TPSS gives R8 Ge (remark: doubtful) a density of states within about 0.2 eV of the Fermi level of 0.108 states/eV per atom. r2SCAN meta-GGA gives NiCu2Al3 [P-3m1] a calculated band gap of 0.00 eV. GLLB-SC predicts that orthorhombic AlB3N4 [Pmm2, no. 25] (at 2 GPa) has a calculated band gap of 4.51 eV. r2SCAN meta-GGA gives rhombohedral Zn2SSe [R3m, no. 160] a calculated smallest direct gap of 2.040 eV. PET-MAD-S 1.6 (machine-learned potential) predicts that NaCl-type SrSe has a volume of 30.8 Å³/atom. Experiment gives it a volume of 30.23 Å³/atom (diffraction). DFT (PBEsol) predicts that orthorhombic Al2MnTe4 [Fmm2, no. 42] (-1.6% biaxial strain in the (001) plane) has a net moment of 0.00 μB/atom. rev-vdW-DF2 predicts that WMoSeTe3 [P3m1] (-1.2% biaxial strain in the (0001) plane) has a strain normal to the (0001) plane of 0.587 %. PET-OMat-S (machine-learned potential) gives trigonal NbWC [P3m1, no. 156] an elastic constant C44 of 101.3 GPa, a Poisson's ratio (Hill average) of 0.293, a longitudinal speed of sound in a polycrystal of 5.884 km/s, a transverse speed of sound in a polycrystal of 3.185 km/s and an elastic Debye temperature of 445.1 K.